calcium manganese titanium nitride CaMnTiN<sub>3</sub> (Cc, #9) by r2SCAN -> maximum local moment m<sub>max</sub> 3.09 Bohr magnetons, magnetization 0.58 T, Fermi-level spin polarization magnitude 100 %, energy gain of the FM state over the most stable alternative spin configuration 8 meV per magnetic atom
Mn<sub>13</sub>O<sub>16</sub>(PO<sub>4</sub>)<sub>2</sub> (I2<sub>1</sub>2<sub>1</sub>2<sub>1</sub>, #24) by r2SCAN+U -> maximum local moment m<sub>max</sub> 4.23 Bohr magnetons, magnetization 1.48 T, energy gain of the FM state over the most stable alternative spin configuration 7 meV per magnetic atom
lithium cobalt ruthenium silicide Li<sub>4</sub>Co<sub>4</sub>RuSi (P2/m, #10), (011)-oriented surface by PBEsol (remark: perhaps lowered by a distortion) -> γ<sub>surf</sub> 1.05 J/m2
cobalt indium aluminum oxide Co<sub>2</sub>InAlO<sub>6</sub> (P-1, #2) by r2SCAN+U -> formation energy from the elements -1.81 eV atom⁻¹
scandium fluoride ScF<sub>3</sub> (P-62c, #190) by DD-r2SCANH -> calculated energy gap 12.85 eV
Mo3C2H (P-6m2) by r2SCAN -> G 209 GPa, Young's modulus E 516 GPa
manganese iridium silicide Mn<sub>3</sub>IrSi (P2<sub>1</sub>3, #198) by r2SCAN -> calculated energy gap 0.00 eV
magnesium tungsten selenide Mg<sub>2</sub>WSe<sub>5</sub> (Pca2<sub>1</sub>, #29) by r2SCAN+rVV10 -> ρ 5.52 g/cm^3, decomposition energy ΔE<sub>d</sub> (compound minus competing phases) 101 meV per atom, cohesion energy 4.07 eV atom⁻¹
niobium nickel selenide NbNi<sub>3</sub>Se<sub>5</sub> (P2<sub>1</sub>/m, #11) by r2SCAN+rVV10 -> maximum local moment m<sub>max</sub> 0.66 Bohr magnetons, magnetization 0.00 T, Fermi-level spin polarization magnitude 0.00 %, energy gain of the FM state over the most stable alternative spin configuration -13 meV per magnetic atom
triclinic WO<sub>3</sub> by HSE06 -> calculated E<sub>g</sub>^dir 2.99 eV, calculated electronic band gap E<sub>g</sub> with SOC included 2.96 eV [experiment: band gap = 2.6 eV (δ (triclinic), before transition to ε phase near -40 C)]
normal spinel MgAl<sub>2</sub>O<sub>4</sub> by r2SCAN -> calculated E<sub>g</sub>^dir 6.21 eV
ScNb2O6 (P21/c), (11-1) surface by r2SCAN -> γ<sub>surf</sub> 0.73 J/m2
Bi<sub>2</sub>SiSe<sub>5</sub> (P2<sub>1</sub>/c, #14) by r2SCAN+rVV10 -> mean atomic volume 29.5 Å³/atom
intermetallic Cr<sub>3</sub>Mn<sub>2</sub>(102) surface (I4/mmm, #139) by r2SCAN+rVV10 -> electron work function 3.93 eV
intermetallic CaSc<sub>2</sub>Ni (Pnma, #62) by r2SCAN -> ρ 3.33 g/cm^3, decomposition energy ΔE<sub>d</sub> (compound minus competing phases) 173 meV per atom, cohesion energy 3.78 eV atom⁻¹, total DOS at the Fermi energy 0.96 per eV per atom
magnesium molybdenum nitride MgMoN<sub>2</sub> (P-6m2, #187) by r2SCAN -> formation energy from the elements -0.94 eV atom⁻¹
potassium cobalt ruthenium oxide KCo<sub>3</sub>Ru<sub>4</sub>O<sub>12</sub> (P-1, #2), non-spin-polarized by r2SCAN -> calculated energy gap 0.00 eV
manganese molybdenum oxide MnMoO<sub>4</sub> (I4<sub>1</sub>md, #109) by r2SCAN+U (remark: not an altermagnet) -> degree of spin polarisation of a current flowing in the best direction 0.00 %, maximal altermagnetic spin-splitting energy 0.00 eV, average altermagnetic (AM) splitting of opposite-spin bands 0.000 eV
barium tantalum oxide BaTaO<sub>3</sub> (Pm-3m, #221), (210)-oriented surface by PBEsol -> γ<sub>surf</sub> 1.40 J/m2
intermetallic Fe<sub>4</sub>Rh<sub>3</sub>Pd (P4/nmm, #129) by r2SCAN -> formation energy from the elements -0.20 eV atom⁻¹
Sn<sub>2</sub>SeS (P2<sub>1</sub>/m, #11) by r2SCAN+rVV10 -> formation energy from the elements -0.49 eV atom⁻¹
intermetallic HfCoNi<sub>4</sub> (F-43m, #216) by r2SCAN -> ρ 10.70 g/cm^3, decomposition energy ΔE<sub>d</sub> (compound minus competing phases) 51 meV per atom, cohesion energy 5.24 eV atom⁻¹, total DOS at the Fermi energy 0.60 per eV per atom
Na<sub>6</sub>Li<sub>2</sub>Co<sub>5</sub>MnW<sub>6</sub>O<sub>28</sub> (Cm, #8) by HSE06 (remark: the magnetic order is undecided) -> maximum local moment m<sub>max</sub> 4.35 Bohr magnetons, magnetization 0.04 T, energy gain of the FM state over the most stable alternative spin configuration -31 meV per magnetic atom
CaMnO(SeO3) (P-1) by r2SCAN+U -> formation energy from the elements -2.02 eV atom⁻¹
tungsten sulfide WS<sub>2</sub> (P-62c, #190) by r2SCAN+rVV10 -> negative of the reaction energy for O<sub>2</sub> uptake 4.41 eV per molecule, first-step gravimetric O<sub>2</sub> capacity 19.4 %
intermetallic LaFe<sub>4</sub>Al<sub>8</sub> (P1, #1) by r2SCAN -> Young's modulus E 183 GPa
HgGeSb<sub>2</sub>(112) surface (I-42d, #122) by r2SCAN+rVV10 -> γ<sub>surf</sub> 0.49 J/m2
PO (P-1, #2) by HSE06 -> calculated energy gap 1.81 eV
yttrium carbide Y<sub>5</sub>C (P6<sub>3</sub>/mmc, #194) by r2SCAN -> ρ 4.45 g/cm^3, decomposition energy ΔE<sub>d</sub> (compound minus competing phases) 10 meV per atom, cohesion energy 4.90 eV atom⁻¹, total DOS at the Fermi energy 0.50 per eV per atom
Co2Rh (P-3m1) by r2SCAN+rVV10 -> maximum local moment m<sub>max</sub> 2.07 Bohr magnetons, magnetization 1.47 T, Fermi-level spin polarization magnitude 70 %, energy gain of the FM state over the most stable alternative spin configuration 48 meV per magnetic atom
chromium titanium molybdenum oxide CrTiMoO<sub>6</sub> (P4<sub>2</sub>nm, #102) by r2SCANh -> formation energy from the elements -2.61 eV atom⁻¹
AlPO4 (P21/c) by r2SCAN -> mean atomic volume 12.1 Å³/atom [experiment: AlPO4 (P3121): volume = 12.86 Å³/atom (diffraction)]